Computed values

Task: estimate the r2SCAN meta-GGA result for CH2ClI [Pna21, #33] (+1% biaxial strain in the (001) plane).
Answer: computed smallest direct gap 3.817 eV

Q: What does HSEsol give for weberite-type La3NbO7 [Pnma, #62]?
A: The computed smallest direct gap is 4.542 eV.

Task: estimate the DFT-LDA result for CsY5S8 [C2/m, #12] (-3.6% biaxial strain in the (001) plane).
Answer: computed smallest direct gap 1.935 eV

Q: What does HSE06@PBE give for LaSn2BiO6 [R-3, #148] (+1.5% uniaxial strain along [11-20])?
A: The computed smallest direct gap is 2.383 eV.

Q: What does HSE12 give for wurtzite-stannite copper zinc silicon selenide (at 1.5 GPa)?
A: The computed smallest direct gap is 2.157 eV and the median energy of the optical transitions is 6.577 eV.
In the lab, Cu2ZnSiSe4 (wurtz-stannite, Pmn21) at ambient pressure shows a smallest direct gap of 2.35 eV (300 K).

Q: What does HSE06 hybrid DFT give for ordered W0.75Mo0.25S2 [Imm2, #44] (at 2 GPa)?
A: The computed smallest direct gap is 2.088 eV.
As measured, W0.75Mo0.25S2 (alloy, P63/mmc) has an optical gap of 1.9 eV (1 layer, reflectance contrast at room temperature).

Q: What does PBEsol+D3(BJ) give for β-InSe [P63/mmc] (+3.6% shear strain between [1-100] and [11-20])?
A: The computed smallest direct gap is 0.383 eV.
When unstrained InSe (P63/mmc) is measured, the band gap is 1.34 eV (single crystal, 17 K, optical absorption edge).

Task: estimate the HSE06 hybrid DFT result for Zr2HfS2Se4 [P3m1] (+0.75% biaxial strain in the (0001) plane).
Answer: computed smallest direct gap 1.774 eV and median energy of the optical transitions 4.619 eV